Computed values

- Rb2BaAs2 [No. 194]: hybrid DFT (HSE06) average volume per atom 39.3 Å3/atom
- LiSbO3 [No. 52]: DFT (r2SCAN) average volume per atom 10.8 Å3/atom; vs experiment: volume = 10.78 Å³/atom (diffraction)
- Ba2La2MnW2O12 [No. 166]: r2SCAN+U average volume per atom 13.6 Å3/atom
- orthorhombic SrCuO2: DFT (r2SCAN) average volume per atom 14.2 Å3/atom
- NaRa2CuO4 [I4/mmm]: DFT (r2SCAN) average volume per atom 17.1 Å3/atom
- CaCu2Ga [No. 51]: DFT (r2SCAN) average volume per atom 17.5 Å3/atom
- Sr2Ge [No. 136]: DFT (PBE) average volume per atom 43.7 Å3/atom; vs experiment: Sr2Ge (Pnma): volume = 33.67 Å³/atom (diffraction)
- Sr2ZrReO6 [C2/m]: DFT (r2SCAN) average volume per atom 13.3 Å3/atom
- NiSbO4 [No. 65]: DFT (r2SCAN) average volume per atom 10.4 Å3/atom
- VO2F [No. 31]: r2SCAN+U average volume per atom 12.1 Å3/atom
- Cd3Si13P12Cl10 [No. 147]: r2SCAN+rVV10 average volume per atom 22.5 Å3/atom
- SnOsS [No. 14]: r2SCAN+rVV10 average volume per atom 18.2 Å3/atom